Calculated properties

HSE06@PBE gives a (110)-oriented zinc-blende CdSe surface (#216) (film thickness 10.8 Å) a computed E_g of 2.03 eV. In the lab, bulk CdSe (sphalerite, F-43m) shows a band gap of 1.7 eV (300 K, direct).

PBE0@PBE gives Rb2Sn2O3 (R-3m) a computed E_g of 2.34 eV.

vdW-DF-C09 predicts that a (001)-oriented fcc Ir surface (film thickness 21.1 Å) has a computed E_g of 0.00 eV. Measurements on bulk Ir (fcc, Fm-3m) find a band gap of 0 eV (a metal, no gap).

HSE06 predicts that an ultrathin sheet of Sb₂OTe₂ (#12) (2 ML) has a computed E_g of 0.80 eV.

AM05 gives Sc₂Au₂SnGe (#115) a computed E_g of 0.20 eV.

LDA gives the (100) surface of MgAl2 (Cmcm) (4.2 Å film) a computed E_g of 0.00 eV.

PBEsol gives InAlO₃ (#12) a computed E_g of 2.23 eV.

r²SCAN+rVV10 gives a (010)-oriented HfSnO₄ surface (#65) (film thickness 10.4 Å) a computed E_g of 2.01 eV.

r2SCAN predicts that TlTaS₃ (#62) has a computed E_g of 0.74 eV. When it is measured, the optical gap is 0.78 eV (at an unstated temperature).

PBE0 predicts that Sc₂InGaO₆ (#146) has a computed E_g of 5.47 eV.

optB88-vdW gives α-SnO (#129) a computed E_g of 0.26 eV. When it is measured, the band gap is 0.7 eV (indirect, approximate).

r2SCAN predicts that the (11-20) surface of NaYS2 (R-3m) (4.0 Å film) has a computed E_g of 3.58 eV. In the lab, NaYS2 (R-3m) shows an optical gap of 4.01 eV (at room temperature, from photoluminescence excitation spectra, on an Eu-doped single crystal).

r2SCAN gives InGaO₃ (#8) a computed E_g of 2.04 eV. Experimentally, InGaO3 (β-Ga2O3 type, C2/m) has a band gap of 3.3 eV (approximate).

HSE06 gives CdPSe₃ (#148) a computed E_g of 2.12 eV. When it is measured, the band gap is 2.28 eV (rhombohedral).

PBE gives Ni2Al3In3 (P2/m) a computed E_g of 0.00 eV.

HSE06 gives Sn2SSe (R-3m) (remark: doubtful: the step to a band edge, which was taken from another method's bands, may not hold here) a computed E_g of 0.29 eV.